Computed values

tetragonal IrRu (space group #123) (biaxially strained by +0.75% in the (001) plane) was studied in PBEsol, where its lowest ω_opt(Γ) (< 0 if imaginary) equals 156.0 cm-1. Experiment gives unstrained BaZrO3 (Pm-3m) a volume of 14.73 Å³/atom (diffraction). Within CHGNet 0.3.0 (machine-learned potential), cubic barium zirconium oxide (biaxially strained by +0.75% in the (001) plane) is found to have a volume per atom of 15.6 A^3/atom.